TM gives D019 trinickel aluminide a density of states within about 0.4 eV of the Fermi energy of 0.863 states/eV per atom, a DOS spin polarization near EF of -29.32 % and a largest local spin magnetic moment μ_spin of 0.224 Bohr magnetons. Measurements on Ni3Al (cubic Cu3Au type (L1_2), Pm-3m) find an ordered moment of 0.075 μB (for Ni, magnetisation).

GGA-PBEsol predicts that Mn₂Fe₂Co₃Ni₉ intermetallic (Pmm2, No. 25) has a density of states within about 0.4 eV of the Fermi energy of 1.042 states/eV per atom, a DOS spin polarization near EF of -7.23 % and a largest local spin magnetic moment μ_spin of 2.776 Bohr magnetons.

GGA-PBEsol predicts that delta-vanadium nitride has a density of states within about 0.4 eV of the Fermi energy of 0.849 states/eV per atom.

r2SCAN+SOC predicts that the barium lutetium tungsten oxide Ba₂LuWO₆ (Fm3̄m, No. 225) has a density of states within about 0.4 eV of the Fermi energy of 0.323 states/eV per atom.

TM gives Hf3Ru4Ge (Pmmm) a density of states within about 0.4 eV of the Fermi energy of 0.246 states/eV per atom.

r²SCAN gives Hf₃TaMn₂Au₁₈ intermetallic (I4mm, No. 107) a density of states within about 0.4 eV of the Fermi energy of 0.726 states/eV per atom, a DOS spin polarization near EF of -6.75 %, a largest local spin magnetic moment μ_spin of 4.580 Bohr magnetons and an enthalpy of mixing ΔH_mix from the P4/mmm end members Hf₂MnAu₉ and Ta₂MnAu₉ of -0.534 meV/atom.

GGA-PBEsol gives the titanium molybdenum germanide TiMo₂Ge₆ (C222, No. 21) a density of states within about 0.4 eV of the Fermi energy of 0.413 states/eV per atom.

r²SCAN predicts that BiLa₈N₂P₄Sb (Amm2, No. 38) has a density of states within about 0.4 eV of the Fermi energy of 0.177 states/eV per atom.

BLYP gives a neutral P vacancy (9-fold site) in MnPdP (P31m) (27-atom cell) a density of states within about 0.4 eV of the Fermi energy of 0.630 states/eV per atom, a DOS spin polarization near EF of -39.80 %, a total spin magnetic moment of the cell of 24.09 Bohr magnetons and a largest local spin magnetic moment μ_spin of 2.769 Bohr magnetons.

GAM predicts that a Mn_Cu center (site 1 of 3) in CoCu₅Sn₆ intermetallic (R3̄, No. 148) (site fraction 1/20) has a density of states within about 0.4 eV of the Fermi energy of 0.458 states/eV per atom and a largest local spin magnetic moment μ_spin of 3.523 Bohr magnetons.

MVS predicts that La₂Ag₃CuAl₄ intermetallic (P4̄m2, No. 115) has a density of states within about 0.4 eV of the Fermi energy of 0.559 states/eV per atom.

SOGGA gives Co₃Al intermetallic (Fm3̄m, No. 225) a density of states within about 0.4 eV of the Fermi energy of 1.197 states/eV per atom, a DOS spin polarization near EF of -65.53 % and a largest local spin magnetic moment μ_spin of 1.724 Bohr magnetons.